We ran r²SCAN+rVV10 on CdSmCsSe3 (space group Cmcm) and found that its density is 5.50 g/cc and its energy relative to competing phases is -10 meV per atom. Experimentally, it has a density of 5.529 g/cm³ (orthorhombic, 153 K, calculated from X-ray cell).
When Sr4NaB3N6 (space group Im-3m) is calculated with r2SCAN, the hydrogenic donor binding energy is 50.7 meV, the effective donor Bohr radius aD is 11.8 Å and the static relative permittivity εr screening a point charge is 12.1.
We ran r2SCAN on Nb3InO9(010) (space group P21) (remark: may be polar) and found that its surface formation energy is 0.99 J m-2.
We ran r²SCAN+U on V2FeAgO7(010) (space group P-1) and found that its IP is 6.57 eV.
When V3GeN (space group Cmcm) is calculated with r2SCAN, the calculated band-gap energy is 0.00 eV.
When AlZr4N2(110) (space group Cmcm) is calculated with PBEsol, the vacuum work function is 3.07 eV.
When MnTa2O6 (space group P42/mnm) is calculated with r2SCAN, the magnetization M is 0.00 μB per atom.
When TlDy (space group Pm-3m) (compare: structure) is calculated with LDA against the same structure relaxed again, the E − E_ref (LDA, ref: lower-energy structure in the trial report) is -32 meV per atom.
When CaTi2Ir2 (space group I4/mmm) is calculated with r²SCAN+rVV10, the density is 9.00 g/cc, the energy relative to competing phases is 9 meV per atom, the cohesive energy is 6.20 eV atom⁻¹ and the electronic DOS g(EF) is 0.79 per eV per atom.
When the (10-12) surface of corundum-type Mg4Ta2O9 (space group P-3c1) (on: cation) is calculated with r2SCAN, the E_ads(H2O) on a metal or metalloid ion is -1.27 eV, the E_ads(NH3) on a metal or metalloid ion is -1.22 eV and the E_ads(H2O) − E_ads(NH3) on a metal or metalloid ion is -0.05 eV.
We ran r²SCAN+rVV10 on Y2AlTe (space group Cmcm) and found that its atomic volume is 27.0 A^3/atom.
When MoZrN2 (space group P63/mmc) is calculated with r2SCAN, the density is 8.13 g/cc, the energy relative to competing phases is 263 meV per atom, the cohesive energy is 6.24 eV atom⁻¹ and the electronic DOS g(EF) is 0.23 per eV per atom.
When Pt5MnSi (space group P4/mmm) is calculated with r2SCAN, the atomic volume is 15.2 A^3/atom.
We ran r2SCAN on HfSb2 (space group C2/m) and found that its atomic volume is 25.0 A^3/atom. As measured, HfSb2 (Pnnm) has a volume of 24.00 Å³/atom (diffraction).
When Ir3Cr (space group Pm-3m) is calculated with r2SCAN, the shear modulus is 220 GPa and the Young modulus is 534 GPa.
We ran r²SCANh on ordered ZrW0.25Mo1.75O8 (space group P1) and found that its magnetization M is 0.00 μB per atom.
We ran derived from HSE06, and from the study of doping limits (r²SCAN, against HSE06's band edges) on ordered Cu3Ta0.5Nb0.5S4 (space group P-4m2) and found that its Fermi energy range ΔEF between the two doping limits is 2.19 eV.
We ran r2SCAN on Al3Pt4Ca2 (space group Cmce) and found that its bulk modulus K is 125 GPa.
When VS3 (space group P21/m) is calculated with harmonic phonons (r²SCAN+rVV10, with PBEsol+U's Born charges), the lowest zone-centre optical mode frequency calculated with r2SCAN (negative if imaginary) is 80 cm⁻¹, the r2SCAN frequency of the highest-lying Γ phonon before the LO-TO correction is 603 cm⁻¹, the lowest phonon frequency at cell-doubling wave vectors from r2SCAN (negative values denote imaginary modes) is 18 cm⁻¹, the largest imaginary phonon frequency (r2SCAN, given as negative, 0 if none) is 0 cm⁻¹, the ω_max (r2SCAN) is 613 cm⁻¹ and the first moment of the normalized r2SCAN phonon density of states is 266 cm⁻¹.
When La2HfSe5 (space group Pnma) is calculated with HSE06, the calculated minimum direct energy gap is 1.44 eV, the density is 7.13 g/cc and the energy relative to competing phases is -6 meV per atom.
We ran r²SCAN+rVV10 on MgSr3Se4 (space group P4/mmm) and found that its shear modulus is 32 GPa and its Young modulus is 79 GPa.
We ran r2SCAN on GaAlSb2 (space group P-4m2) and found that its bulk modulus K is 55 GPa.
We ran the study of adsorption in HSE06+D4 (starting from r²SCAN+rVV10's structures) on Cs2P3(111) (space group Fmmm) and found that its adsorption energy E_ads of CO calculated using HSE06 with the D4 dispersion correction is -0.24 eV.
When Cu4SiP8 (space group I41/a) is calculated with a learned potential, on slabs that it relaxed and DFT didn't, the mean surface energy γ of the equilibrium morphology (slabs relaxed by ML force field, not by DFT) is 1.08 J m-2, the fractional contribution of the dominant facet family to the Wulff surface area, using MLFF-relaxed rather than DFT-relaxed slabs is 29 %, the equilibrium morphology flatness from MLFF-optimised slabs without DFT re-optimisation is 1.08, the elongation of the equilibrium crystal shape from slabs relaxed with a machine-learned potential rather than DFT is 1 and the Wulff shape sphericity (MLIP-relaxed slabs, no DFT relaxation) is 0.954.
When BiScO4 (space group P2/c) is calculated with PBEsol, the formation energy per atom is -2.02 eV atom⁻¹.
When SrMg2As2 (space group P-3m1) (face: (1 1 0)) is calculated with a search for surface states (r²SCAN), the calculated combined extension of occupied and unoccupied surface states into the gap is 0.02 eV, the calculated energy by which filled surface states extend into the bandgap is 0.00 eV and the calculated in-gap extent of unoccupied surface states below the bulk CBM is 0.02 eV.
When Ca4Nb6O19 (space group I23) is calculated with HSE06, the calculated band-gap energy is 3.53 eV.
When TcTlO3 (space group Pm-3m) is calculated with r2SCAN, the magnetization M is 0.00 μB per atom.
We ran r2SCAN on Sn2CuCoZr2(111) (space group I-42d) (no spin) (remark: may be polar) and found that its surface formation energy is 1.94 J m-2.
When TaBiO4 (space group Pnna) is calculated with HSE06, the calculated minimum direct energy gap is 4.47 eV. Experiment gives TaBiO4 (P-1) a band gap of 3.06 eV (powder, UV-vis diffuse reflectance).
We ran r²SCAN+U on Mg3Mn5O16B4 (space group P1) and found that its calculated minimum direct energy gap is 1.11 eV.
When Ti4MgN5 (space group Immm) is calculated with r2SCAN, the DFT-r2SCAN adsorption energy of atomic hydrogen is 0.25 eV, the DFT-r2SCAN adsorption energy of atomic nitrogen is 0.70 eV and the r2SCAN adsorption energy of H relative to that of N is -0.45 eV.